Calculated properties

compound	space group	case	lab value	method	theoretical band gap [eV]
Al<sub>3</sub>RhIrMo<sub>3</sub>	P3m1	-	-	HSE06 hybrid DFT	0.0
ordered Be<sub>2</sub>Zr<sub>0.5</sub>Ti<sub>0.5</sub>	Immm	+0.5% biaxial strain in the (001) plane	-	SOGGA	0.0
wolframite-type MoZnO<sub>4</sub>	-	-4.5% biaxial strain in the (100) plane, other dimensions held	MoZnO4 (P2/c): optical gap = 3.17 eV (at an unstated temperature, by optical absorption, on a powder of microcrystals)	DFT (PBEsol)	2.0
GaSn<sub>2</sub>La<sub>3</sub>	P-3m1	-	-	HSE06 hybrid DFT	0.0
2H-WSe<sub>2</sub>	-	-1% uniaxial strain along [0001]	WSe2 (P63/mmc): band gap = 1.2 eV (n-type)	DD-RSH-CAM	1.4
CaSiTeO<sub>6</sub>	P-6c2	+1.5% uniaxial strain along [0001]	-	r2SCAN meta-GGA	4.2
Al<sub>3</sub>Cu	Pm-3m	on the lattice of TiAl3	-	HSE06 hybrid DFT	0.0
Zn<sub>3</sub>HgMg<sub>2</sub>Te<sub>6</sub>	P3m1	-	-	DFT-LDA	0.7
GaCoMn	I4mm	-	-	rev-vdW-DF2	0.0
SnS2	Fd-3m	-	SnS2 (P-3m1): band gap = 2.2 eV (298 K, direct)	HISS	2.4
TlCs<sub>4</sub>Cl<sub>5</sub>	I4	-2.4% uniaxial strain along [100]	-	r2SCAN meta-GGA	4.7
Mg<sub>2</sub>Ca<sub>2</sub>SiGe	Pmc2<sub>1</sub>	-	-	DFT (PBEsol)	0.0
Ga<sub>3</sub>Co<sub>4</sub>Fe	P4/mmm	-	-	PBEsol+DMFT	0.0
SnTiO<sub>4</sub>	I-4m2	-	-	GW (G0W0 from HSE06)	4.6
2H-NbS2	P63/mmc	+3% uniaxial strain along [11-20], other dimensions held	unstrained NbS2 (2H, P63/mmc): band gap = 0 eV (a metal, no gap)	HISS	0.0
Hf<sub>2</sub>O	P4<sub>2</sub>/mnm	-	-	HSE06 hybrid DFT	0.0